We ran r2SCAN on CsNaBaH₄ [I4mm] and found that its calculated bandgap is 3.57 eV. When Cs2Si2Te5 [C2/c] is calculated with HSE06, the calculated bandgap is 2.30 eV. When La3ThO4F5 [P-43m] is calculated with HSE06, the calculated bandgap is 6.23 eV. When LiMgIr [P6₃/mmc] is calculated with PBEsol, the calculated bandgap is 0.00 eV. When SiS₂ [P2₁/c] is calculated with r²SCAN+rVV10, the calculated bandgap is 3.36 eV. We ran HSE06 on alpha-B₂O₃ [P3₁21] and found that its calculated bandgap is 8.51 eV. As measured, B2O3 (P3121) has a band gap of 9.0 eV (α, hexagonal). When 2H-LiNbSe2 [P63/mmc] is calculated with HSE06, the calculated bandgap is 1.11 eV. We ran r2SCAN on Pb₃MgO₄ [P6₃/m] and found that its calculated bandgap is 2.68 eV. When K₂SnAs₂ [Ibam] is calculated with r²SCAN+rVV10, the calculated bandgap is 1.31 eV. When Na₄CaP₂ [R3̄m] is calculated with HSE06, the calculated bandgap is 1.63 eV. We ran r2SCAN on Rb₂Se [Pnma] and found that its calculated bandgap is 2.29 eV. When CsKLiGaF₆ [F4̄3m] is calculated with HSE06, the calculated bandgap is 8.27 eV. When Sr2AlSbO6 [R3] is calculated with HSE06, the calculated bandgap is 5.27 eV. We ran r2SCAN on BaCdSbH [P3̄m1] and found that its calculated bandgap is 1.11 eV. When LuPO₄ [Cmcm] is calculated with r2SCAN, the calculated bandgap is 6.54 eV. In experiments on LuPO4 (I41/amd), the optical gap is 8.6 eV (host exciton creation energy). When ScTiTaO₆ [C2/m] is calculated with PBEsol, the calculated bandgap is 2.41 eV. When CsPbI3 [Cmcm] is calculated with an optimally tuned hybrid with spin-orbit coupling, the calculated bandgap is 2.85 eV. When alpha-GaPO4 [P3121] is calculated with HSE06, the calculated bandgap is 6.68 eV. As measured, it has a band gap of 7.1 eV. We ran rev-vdW-DF2 on LuCl₃ [P6₃/mmc] and found that its calculated bandgap is 3.31 eV. When Li15(N3)Te7 [Cm] is calculated with HSE06, the calculated bandgap is 2.97 eV. We ran HSE06 on AlTeI [P2₁/c] and found that its calculated bandgap is 3.14 eV. We ran HSE06 on Cs₃Na₂GeAs₃ [P6̄2m] and found that its calculated bandgap is 1.23 eV. When ordered FeGa₀.₅Al₀.₅ [I4/mmm] is calculated with r2SCAN, the calculated bandgap is 0.00 eV. We ran HSE06 on Tl₂MoO₄ [C2] and found that its calculated bandgap is 3.91 eV.